Calculated properties

We ran RPBE on ordered Zr0.5Ti0.5H (No. 47) and found that its DOS near E_F (about ±0.2 eV) is 0.597 states/eV per atom, its mean Fermi speed is 2.781 10⁵ m/s, its Hill shear modulus is 29.79 GPa and its E_VRH is 82.16 GPa. We ran WC on intermetallic SrHg (No. 63) (constrained to the SrPb lattice) and found that its DOS near E_F (about ±0.2 eV) is 0.890 states/eV per atom and its mean Fermi speed is 3.603 10⁵ m/s. When Pb2AsPS6 (C2/m) is calculated with GGA-PBE, the DOS near E_F (about ±0.2 eV) is 0.442 states/eV per atom. When rock-salt zirconium monophosphide (at p = 5 GPa) is calculated with optB88-vdW, the DOS near E_F (about ±0.2 eV) is 0.451 states/eV per atom and the mean Fermi speed is 8.021 10⁵ m/s. When intermetallic YPdGa2 (No. 65) is calculated with GGA-PBE, the DOS near E_F (about ±0.2 eV) is 0.521 states/eV per atom. We ran GGA-PBE on Pt2GeSi (P21/m) (+3% biaxial strain in the (010) plane) and found that its DOS near E_F (about ±0.2 eV) is 0.298 states/eV per atom, its elastic strain energy is 16.60 meV per atom and its mean in-plane stress (negative in compression) is 4.891 GPa. When ordered Ta0.5Nb0.5N (No. 25) (+3% (001) biaxial strain, out-of-plane dimension fixed) is calculated with GGA-PBE (remark: doubtful), the DOS near E_F (about ±0.2 eV) is 0.047 states/eV per atom. We ran GGA-PBEsol on the iron aluminum boride Fe3AlB (No. 221) and found that its DOS near E_F (about ±0.2 eV) is 0.712 states/eV per atom, its spin polarisation near the Fermi level is -71.01 %, its Hill shear modulus is 107.5 GPa, its E_VRH is 274.9 GPa, its C11 is 449.1 GPa and its C12 is 86.59 GPa. When vanadium nitride (No. 225) is calculated with GGA-PBEsol, the DOS near E_F (about ±0.2 eV) is 0.819 states/eV per atom, the mean Fermi speed is 4.534 10⁵ m/s, the Hill shear modulus is 174.8 GPa, the E_VRH is 448.6 GPa, the C12 is 169.5 GPa and the C44 is 131.7 GPa. When it is measured, the shear modulus is 142 GPa (NaCl type) and the Young's modulus is 357 GPa (NaCl type). When VN (Fm-3m) is measured, the C12 is 135 GPa (film, line-focus acoustic microscopy). When VN (cubic, Fm-3m) is measured, the C44 is 138 GPa (epitaxial single-crystal film on MgO(001), 1.2 um thick, SAW velocity directional variation). We ran GGA-PBEsol on the scandium tin silicide ScSn3Si4 (No. 221) (+1.5% (001) biaxial strain, out-of-plane dimension fixed) and found that its DOS near E_F (about ±0.2 eV) is 0.599 states/eV per atom, its elastic strain energy is 5.335 meV per atom and its mean in-plane stress (negative in compression) is 2.490 GPa. When GeCSi6 (No. 146) is calculated with GGA-PBE, the DOS near E_F (about ±0.2 eV) is 0.138 states/eV per atom. When the tantalum nickel silicide TaNiSi2 (No. 31) is calculated with rSCAN, the DOS near E_F (about ±0.2 eV) is 0.486 states/eV per atom. We ran GGA-PBE on the gold gallium selenide AuGaSe2 (No. 156) and found that its DOS near E_F (about ±0.2 eV) is 0.287 states/eV per atom and its mean Fermi speed is 2.992 10⁵ m/s. When intermetallic TiIrCo2 (No. 123) is calculated with optB88-vdW, the DOS near E_F (about ±0.2 eV) is 1.102 states/eV per atom and the mean Fermi speed is 3.037 10⁵ m/s. When B2 CoAl (Pm-3m) (+0.5% biaxial strain in the (110) plane) is calculated with GGA-PBEsol, the DOS near E_F (about ±0.2 eV) is 0.457 states/eV per atom and the mean Fermi speed is 3.056 10⁵ m/s. We ran r²SCAN on molybdenum (No. 225) and found that its DOS near E_F (about ±0.2 eV) is 1.205 states/eV per atom, its mean Fermi speed is 5.492 10⁵ m/s and its energy relative to bcc is 473.4 meV per atom. When δ-tungsten mononitride (No. 187) (ε = +1.5% along [11-20], all other strain components zero) is calculated with LDA, the DOS near E_F (about ±0.2 eV) is 0.523 states/eV per atom and the mean Fermi speed is 6.899 10⁵ m/s. When the vanadium silicide VSi3 (No. 223) (constrained to the VGe3 lattice) is calculated with GGA-PBE, the DOS near E_F (about ±0.2 eV) is 0.563 states/eV per atom, the spin polarisation near the Fermi level is -54.55 % and the maximum local spin moment is 1.286 Bohr magnetons. We ran LDA on molybdenum mononitride (No. 194) and found that its DOS near E_F (about ±0.2 eV) is 0.382 states/eV per atom. When intermetallic ZrPb (No. 221) (constrained to the LiPb lattice) is calculated with GGA-PBEsol, the DOS near E_F (about ±0.2 eV) is 1.343 states/eV per atom. When the zirconium vanadium nitride ZrVN2 (No. 166) (constrained to the ZrTiN2 lattice) is calculated with rSCAN, the DOS near E_F (about ±0.2 eV) is 0.533 states/eV per atom and the mean Fermi speed is 4.255 10⁵ m/s. We ran GGA-PBEsol on intermetallic Au5Pd (No. 155) and found that its DOS near E_F (about ±0.2 eV) is 0.313 states/eV per atom. When PtNiGeSi (No. 6) is calculated with r²SCAN, the DOS near E_F (about ±0.2 eV) is 0.269 states/eV per atom. When tungsten diphosphide (No. 12) (biaxially strained by -0.5% in the (001) plane) is calculated with GGA-PBE, the DOS near E_F (about ±0.2 eV) is 0.286 states/eV per atom, the elastic strain energy is 0.836 meV per atom and the mean in-plane stress (negative in compression) is -1.804 GPa. When the silver gold antimonide Ag3Au3Sb2 (No. 160) (at p = 8 GPa) is calculated with r2SCAN+D4, the DOS near E_F (about ±0.2 eV) is 0.354 states/eV per atom. We ran revPBE on intermetallic FeCoPt3Ni3 (No. 115) and found that its DOS near E_F (about ±0.2 eV) is 1.245 states/eV per atom, its spin polarisation near the Fermi level is -74.45 % and its maximum local spin moment is 3.204 Bohr magnetons. When the tin hydride SnH (No. 131) is calculated with revTPSS, the DOS near E_F (about ±0.2 eV) is 0.268 states/eV per atom and the mean Fermi speed is 9.710 10⁵ m/s. We ran r²SCAN on a 2D sheet of PtSTe and found that its DOS near E_F (about ±0.2 eV) is 0.914 states/eV per atom. When intermetallic MoIr (No. 164) is calculated with rSCAN, the DOS near E_F (about ±0.2 eV) is 0.879 states/eV per atom. When intermetallic CuCd (No. 221) is calculated with optB88-vdW, the DOS near E_F (about ±0.2 eV) is 0.261 states/eV per atom and the mean Fermi speed is 14.18 10⁵ m/s. We ran GGA-PBE on intermetallic AuPdIn8 (No. 21) (remark: doubtful: the k-mesh, or the interpolation on it, may be too coarse) and found that its DOS near E_F (about ±0.2 eV) is 0.455 states/eV per atom. We ran r²SCAN on manganese aluminum boride MAB phase and found that its DOS near E_F (about ±0.2 eV) is 0.830 states/eV per atom, its spin polarisation near the Fermi level is -24.50 % and its maximum local spin moment is 2.026 Bohr magnetons. Experimentally, it has an ordered moment of 0.71 μB (for Mn, 1.6 K, neutron powder diffraction).